Task: estimate the PBE result for Fe4O3F5 [Amm2, no. 38].
Answer: magnetization M 0.0 Bohr magnetons per atom

Q: What does PBEsol give for rutile CoF2 (-4.5% biaxial strain in the (001) plane, other dimensions held)?
A: The magnetization M is 0.0 Bohr magnetons per atom.

Task: estimate the PBE result for Mg3CdF8 [Pm-3m].
Answer: static relative permittivity 13

Task: estimate the vdW-DF-cx result for MnCl2 [C2/m] (+2% uniaxial strain along [100], other dimensions held).
Answer: magnetization M 0.0 Bohr magnetons per atom

Task: estimate the PET-OMat-S (machine-learned potential) result for Si3Ge3N8 [Pm] (+2.4% biaxial strain in the (001) plane).
Answer: cell volume per atom 12 Å³ per atom

Q: What does r2SCAN give for SrCrGeO5 [C2/c, no. 15]?
A: The largest on-site spin moment is 2.210 μ_B.

Task: estimate the PBEsol result for PtCuAl [P3m1].
Answer: lowest optical phonon frequency at Γ (imaginary shown as negative) 88.28 cm⁻¹

Q: What does PBEsol give for RbN2 [I4/mmm, no. 139] (on the lattice of CsN2)?
A: The avg. NN distance r_NN is 1.787 Å and the ⟨d⟩ from the Rb site to its 10 NNs is 3.218 Å.

Task: estimate the LDA result for K2Te [Fm-3m].
Answer: cell volume per atom 41 Å³ per atom
Experiment gives it a volume of 46.50 Å³/atom (diffraction).

Task: estimate the PBEsol result for Cd7S5Se2 [R3m, no. 160] (+2% uniaxial strain along [1-100]).
Answer: cell volume per atom 26 Å³ per atom

Q: What does r2SCAN+rVV10 give for Cu3Au-type CdPt3 (on the lattice of MnPt3)?
A: The bulk modulus K is 325 GPa.

Task: estimate the revPBE result for P2FeGaO6 [R3m, no. 160] (remark: doubtful: it includes the strain energy of another functional's geometry).
Answer: formation energy -1.3 eV/atom

Q: What does LDA give for MnCoNi6 [R-3m, no. 166] (at 16 GPa)?
A: The magnetization M is 0.8 Bohr magnetons per atom.

Task: estimate the LDA result for B2 RuAl [Pm-3m].
Answer: cell volume per atom 13 Å³ per atom
In the lab, RuAl (Pm-3m) shows a volume of 13.39 Å³/atom (diffraction).

Task: estimate the PBE+U result for In3MnF6 [P4/mnc, no. 128].
Answer: cell volume per atom 17 Å³ per atom

Task: estimate the PBEsol result for Heusler Co2MnGa [Fm-3m, no. 225] (at 4 GPa).
Answer: a-axis length 5.600 Å, calculated density 9.173 g cm⁻³, avg. NN distance r_NN 2.425 Å, minimum distance from Mn to its nearest neighbors 2.425 Å, largest Mn–ligand distance in the first coordination shell 2.425 Å and volume strain ε_V -1.744 %
In the lab, Co2MnGa (Fm-3m) at ambient pressure shows a = 5.767 Å.